Simulation summary

compound & space group & system & expt. & functional & remark & result \\
\hline
Nb₂W₂S₇Se & P3m1 & -1.5% [11̄00] uniaxial strain & - & PBE+D3(BJ) & - & a-axis lattice constant 3.203 Å; lattice constant c 24.23 Å; D_calc 6.547 g cm⁻³; nearest-neighbor distance averaged over all atoms 2.434 Å; minimum first-shell distance around Se 2.564 Å; longest center-to-vertex distance in the Se coordination polyhedron 2.574 Å \\
spinel ZFO & Fd3̄m & ferromagnetically ordered & ZnFe2O4 (spinel, Fd-3m): band gap 1.9 eV & r2SCAN meta-GGA & - & calculated Eg 0.27 eV \\
hcp Al & P63/mmc & - & Al (Fm-3m): volume 16.60 Å³/atom (diffraction) & rev-vdW-DF2 & - & atomic volume 16.8 Å3/atom \\
MoBr6 & Im-3m & - & - & rev-vdW-DF2 & doubtful & mh* (harmonic average over directions) 2.392 m0 \\
Al8AsPSb6 & Amm2 & +1.8% shear strain between [001] and [100] & - & r2SCAN meta-GGA & - & nearest-neighbor distance averaged over all atoms 2.545 Å; minimum first-shell distance around P 2.404 Å; longest center-to-vertex distance in the P coordination polyhedron 2.458 Å \\
potassium yttrium zirconium oxide KYZr₂O₆ & P4/mmm & - & - & DFT (PBEsol) & - & calculated lowest direct band-gap energy E_dir 2.966 eV \\
Sr2ScTaO6 & P4/mmm & +3.6% shear strain between [110] and [001] & - & DFT (PBE) & doubtful & electron effective mass m* 0.45 m0 \\
copper aluminum gallium sulfide Cu₂AlGaS₄ & I4̄ & (001) biaxial strain, ε∥ = -3%, ε⊥ = 0 & - & DFT (PBE) & - & mh* (harmonic average over directions) 0.538 m0; strain energy per atom 19.33 meV per atom; mean biaxial stress (tension positive) -5.842 GPa \\
MgCdZn2O4 & P3m1 & P3m1 order with 20% unlike pairs & - & DFT (PBEsol) & - & formation energy from the elements -1.65 eV/atom \\
strontium stannate & P4/mbm & (001)-plane biaxial strain: -2.25% & unstrained SrSnO3 (Pnma): volume 13.13 Å³/atom (diffraction) & rigid-ion Morse (force field) & - & atomic volume 13.0 Å3/atom \\
manganese monosulfide & P6₃/mmc & shear strain of +2.25% between the [11̄00] and [0001] directions & - & DFT (PBEsol) & doubtful: it includes the strain energy of another functional's geometry & strain energy per atom 0.423 meV per atom \\
ZrSiO4 & I41/amd & +3% biaxial strain in the (100) plane & - & DFT (PBE) & doubtful & electron effective mass m* 2.98 m0 \\
LiSbSe₂ & P3m1 & - & - & MACE-MPA-0 (machine-learned potential) & - & elastic modulus C11 34.42 GPa; elastic modulus C12 39.74 GPa; elastic modulus C13 14.57 GPa; elastic modulus C33 32.83 GPa; elastic modulus C44 6.81 GPa \\
PbCdSeTe & R3m & - & - & DFT-LDA & - & atomic volume 26.8 Å3/atom \\
Ti2WVO8 & Cmmm & - & - & SevenNet-l3i5 (machine-learned potential) & not the ground state; without LO-TO splitting & highest optical phonon frequency at Γ 724 cm⁻¹ \\
GaGe₂BiSe₅ & P3m1 & - & - & DFT (PBEsol) & - & electronic density of states near the Fermi level (within about 0.2 eV) 0.282 states/eV per atom \\